DFT results

At the r2SCAN+U level, K2Ag4Cr3O12 (P1, triclinic) shows a cell volume per atom of 15 Å^3/atom. At the r²SCAN level, PbMg(TeO3)2 (P-3m1, trigonal) shows a crystallographic density Dx of 5.17 g/cm³, a signed distance to the hull of all other phases (positive above) of 93 meV atom⁻¹ and a cohesive energy per atom of 4.08 eV/atom. At the r²SCAN level, MnTi4N5 (P4/nmm, tetragonal) shows a cell volume per atom of 10 Å^3/atom. At the r²SCAN level, Cu3VO4 (I-42m, tetragonal) shows a total magnetic moment per atom of 0.0 μB/atom. At the r²SCAN level, cubic Laves phase MgCu2 shows a crystallographic density Dx of 5.97 g/cm³, a cohesive energy per atom of 3.29 eV/atom and a Fermi-level density of states of 0.39 per eV per atom. When MgCu2 (Fd-3m) is measured, the density is 5.76 g/cm³ (single crystal, 298 K). At the r²SCAN level, Ti2ON (I41/amd, tetragonal) shows a ΔEf of -2.3 eV/atom. According to diffusion Monte Carlo on cohesion (with LDA's fixed nodes, against r2SCAN), YScO3 (R3c, rhombohedral) has a ΔE_coh (DMC − DFT) of 0.06 eV/atom. According to r2SCAN+U, Li3Ni4O8 (P-1, triclinic) (remark: the magnetic order is undecided) has a total magnetic moment per atom of 0.1 μB/atom. At the HSE06+D3 level, Cu2Hg2Se2IBr (P21, monoclinic) shows a cell volume per atom of 26 Å^3/atom. According to r2SCAN+rVV10, NaHg2O2Br (C2/c, monoclinic) has a ΔEf of -0.9 eV/atom. According to r²SCAN, Lu3AsTe2Cl2 (Cmmm, orthorhombic) has a total magnetic moment per atom of 0.0 μB/atom. According to r²SCAN, BaTl (Pm-3m, cubic) has a crystallographic density Dx of 7.32 g/cm³ and a cohesive energy per atom of 2.57 eV/atom. At the PBE level, MnF3 (Fd-3m, cubic) shows a cell volume per atom of 18 Å^3/atom. Experimentally, MnF3 (C2/c) has a volume of 12.55 Å³/atom (diffraction). According to HSE06, RbAcS2 (P63/mmc, hexagonal) has a cell volume per atom of 33 Å^3/atom. At the an independent-particle absorption spectrum (PBE, shifted to HSE06's gap) level, NaTbS2 (R-3m, rhombohedral) (gap: HSE06, wavelength: 589, thickness: 500) (remark: 4f levels left out) shows a calculated absorption onset relative to the band gap of 0.87 eV, a polarization anisotropy of the absorption onset of 0.01 eV, an absorption coefficient at 589 nm of 0.00 per μm, a maximum theoretical power conversion efficiency (PCE) of a solar absorber layer 500 nm thick of 0.1 %, a RI at 589 nm of 2.42 and a Δn at 589 nm of 0.160. At the r2SCAN+U level, TbMnWO6 (P21, monoclinic) (remark: 4f moments left out) shows a largest site-resolved magnetic moment of 3.33 Bohr magnetons, a magnetization of 0.00 T and a magnetic energy difference ΔE = E_other − EFM (lowest-energy other order) of -3 meV per magnetic atom. At the HSE06 level, PbHfS3 (Pnma) shows a calculated direct gap Eg^dir of 1.96 eV. According to r2SCAN+U, Li2TiVO4 (P2/m, monoclinic) (remark: the magnetic order is undecided) has a largest site-resolved magnetic moment of 2.14 Bohr magnetons, a magnetization of 0.00 T, a magnitude of the spin polarisation of the Fermi-level density of states of 0.0 % and a magnetic energy difference ΔE = E_other − EFM (lowest-energy other order) of -223 meV per magnetic atom. According to PBE, CsSmCdTe3 (Cmcm) (remark: 4f moments left out) has a total magnetic moment per atom of 0.0 μB/atom. According to PBE, Sr2CuFeO4 (Fmmm) has a crystallographic density Dx of 5.25 g/cm³, a signed distance to the hull of all other phases (positive above) of 76 meV atom⁻¹ and a cohesive energy per atom of 4.91 eV/atom. According to r²SCAN, YMnPd (C2/m, monoclinic) has a crystallographic density Dx of 6.69 g/cm³, a signed distance to the hull of all other phases (positive above) of 93 meV atom⁻¹, a cohesive energy per atom of 4.34 eV/atom and a Fermi-level density of states of 0.65 per eV per atom. At the r2SCANh level, NaCuCo2O4 (P-3m1) shows a cell volume per atom of 9 Å^3/atom. According to r²SCAN, Sr3NiRu2O9 (C2/c, monoclinic) has a cell volume per atom of 12 Å^3/atom. According to PBE, SrZnSiO4 (Cc) has a ΔEf of -2.5 eV/atom. At the r2SCAN+rVV10 level, MnSbO4 (I41md, tetragonal) shows a crystallographic density Dx of 6.11 g/cm³ and a Fermi-level density of states of 0.125 per eV per atom. According to r²SCAN, K2Au15Pb2 (R-3m, rhombohedral) has a ΔEf of -0.1 eV/atom. At the r²SCAN level, MgCr2Se4 (Fd-3m) shows a total magnetic moment per atom of 0.9 μB/atom. According to r2SCAN+U+rVV10, LiMnRuBr6 (P312, trigonal) has a cell volume per atom of 26 Å^3/atom. According to r2SCANh, CaYH5 (P4/mmm, tetragonal) has a cell volume per atom of 11 Å^3/atom. According to r2SCAN+rVV10, TlCl (Pnma, orthorhombic) has a total magnetic moment per atom of 0.0 μB/atom. At the r2SCAN+rVV10 level, Pb2PtI6 (P21/c, monoclinic) (without spin polarization) shows a crystallographic density Dx of 7.03 g/cm³ and a cohesive energy per atom of 2.85 eV/atom. According to r2SCAN+rVV10, BiCmBr6 (Amm2, orthorhombic) has a largest site-resolved magnetic moment of 6.77 Bohr magnetons, a magnetization of 0.00 T and a magnetic energy difference ΔE = E_other − EFM (lowest-energy other order) of -3 meV per magnetic atom.